When K2BiSbF12 (Cmmm) (+1.5% uniaxial strain along [100]) is calculated with DFT (r2SCAN), the calculated energy band gap is 3.78 eV.
We ran RPBE on TaWMoP3 (P3m1) and found that its electronic density of states near the Fermi level (within about 0.4 eV) is 0.413 states/eV per atom.
As measured, Mg2Ge (Fm-3m) has a formation enthalpy of -120 kJ/mol (most negative of the published measurements). We ran SevenNet-0 (machine-learned potential) on Mg2Ge (P63/mmc) and found that its ΔH_f is -0.16 eV per atom.
When Hg7S5Se2 (I-4m2) is calculated with PET-MAD-S 1.6+D3(BJ) (machine-learned potential), the lowest zone-center optical phonon frequency (negative if imaginary) is 17.04 1/cm.
We ran DFT (PBEsol) on MgGeN2 (I-42d) and found that its m_e* is 0.23 m_0.
We ran DFT (PBE) on Al5GaN6 (P31m) and found that its transverse sound velocity v_t of the polycrystalline aggregate is 5.641 km s⁻¹ and its θ_D from the mean sound velocity is 842.1 K.
When NbW3S8 (P-6m2) is calculated with DFT (LDA) (remark: doubtful: it includes the strain energy of another functional's geometry), the ΔH_f is -1.07 eV per atom.
In experiments on SiC (4H, P63mc), the band gap is 3.23 eV (indirect). We ran HSE06@PBE on 14H-silicon carbide and found that its calculated energy band gap is 2.74 eV.
When a sheet of BeSiCSe (on the lattice of BeSiCTe) is calculated with hybrid DFT (HSE06) (remark: doubtful), the valence band maximum below the vacuum level is 5.84 eV.
We ran DFT (r2SCAN) on PdGe2 (Cmce) and found that its ΔH_f is -0.15 eV per atom.
We ran DFT (PBEsol) on B3PSb2 (P3m1) (+1% biaxial strain in the (0001) plane) and found that its lattice strain Δd/d_0 of the (0001) planes is -0.282 %.
We ran HSE06@PBE on a sheet of PtPdSe2S2 (+0.5% uniaxial strain along a shortest lattice vector) and found that its calculated smallest direct gap is 2.330 eV.
When HfZrO4 (Cmmm) (+3% uniaxial strain along [100], other dimensions held) is calculated with DFT (PBEsol), the strain energy E_s is 14.00 meV per atom and the applied uniaxial stress (σ > 0 for tension) is 11.91 GPa.
When GaAl5P6 (Cm) is calculated with GW (G0W0 from PBE), the calculated energy band gap is 2.63 eV.
When SnGe (F222) is calculated with DFT (r2SCAN), the electronic density of states near the Fermi level (within about 0.2 eV) is 0.412 states/eV per atom.
We ran DFT (PBE) on monoclinic WO3 (P21/c) (-1.6% uniaxial strain along [001]) (remark: doubtful: the cells may differ in a second way, such as a distortion that only some of them made, so their differences needn't come from the stated change) and found that its hole effective mass (harmonic mean over directions) is 1.788 m_0, its strain energy E_s is 0.474 meV per atom and its applied uniaxial stress (σ > 0 for tension) is -0.988 GPa.
When Al3As2P (P3m1) is calculated with GFN1-xTB (tight binding), the bulk modulus is 68 GPa.
We ran SevenNet-l3i5 (machine-learned potential) on PbSrHf2O6 (Pmm2) (+0.75% shear strain between [010] and [100]) and found that its strain energy E_s is 0.191 meV per atom and its shear stress is 0.565 GPa.
We ran DFT (r2SCAN) on BaFe2PbO6 (P4/mmm) (remark: doubtful) and found that its electronic density of states near the Fermi level (within about 0.2 eV) is 0.174 states/eV per atom and its spin polarization near the Fermi level is 26.52 %.
When PdPtGeSi (Pm) (at 5 GPa) is calculated with DFT (PBE), the lattice parameter a is 5.661 angstrom, the lattice parameter b is 3.579 angstrom, the unit-cell edge length c is 6.121 angstrom, the density is 10.77 g/cc, the average distance from each atom to its closest neighbor is 2.454 angstrom and the shortest bond length from Pt to its first coordination sphere is 2.420 angstrom.
We ran PBE+D3(BJ) on LaLuAl2O6 (I-42m) (at 1.5 GPa) and found that its m_e* is 0.73 m_0.
We ran DFT (PBE) on HfSnSe4 (R-3m) and found that its V/N is 25.3 Å³ per atom.
We ran hybrid DFT (HSE06) on AuBiTe2O8 (P2) (at 12 GPa) (remark: doubtful: the step to a band edge, which was taken from another method's bands, may not hold here) and found that its calculated smallest direct gap is 0.558 eV.
We ran rev-vdW-DF2 on WMoSe4 (P-3m1) and found that its V/N is 20.6 Å³ per atom.
When Ba5Mn3O10 (I4/mmm) is calculated with PBE+U, the largest atomic spin magnetic moment is 4.140 Bohr magnetons.
We ran MS2 on CaF2-type cobalt disilicide (+6.75% shear strain between [110] and [001]) and found that its electronic density of states near the Fermi level (within about 0.2 eV) is 0.348 states/eV per atom and its avg. Fermi velocity v_F is 7.219 10⁵ m/s.
When delafossite silver cobalt oxide (R-3m) is calculated with WC, the V/N is 10.4 Å³ per atom.
We ran MACE-MPA-0 (machine-learned potential) on MgCoTi4O8 (F-43m) and found that its bulk modulus is 181 GPa.
When Ge2BiSbTe5 (R3m) (+1.6% biaxial strain in the (0001) plane) is calculated with rev-vdW-DF2, the lattice parameter a is 4.328 angstrom, the unit-cell edge length c is 52.90 angstrom, the density is 6.468 g/cc, the average distance from each atom to its closest neighbor is 2.990 angstrom, the shortest bond length from Bi to its first coordination sphere is 3.097 angstrom and the maximum first-shell Bi–neighbour separation r_max is 3.219 angstrom.
We ran DFT (PBEsol) on AgCuO4 (Amm2) and found that its maximum first-shell Ag–neighbour separation r_max is 2.271 angstrom.
When Al2SeS (P-6m2) is calculated with GW (G0W0 from PBE), the calculated energy band gap is 2.21 eV.
When InBN2 (P-6m2) is calculated with PET-OMAD-S (machine-learned potential), the elastic stiffness constant C11 is -1397 GPa, the elastic stiffness constant C12 is 1869 GPa, the elastic stiffness constant C13 is 112.1 GPa, the elastic stiffness constant C33 is 191.3 GPa and the elastic stiffness constant C44 is 86.73 GPa.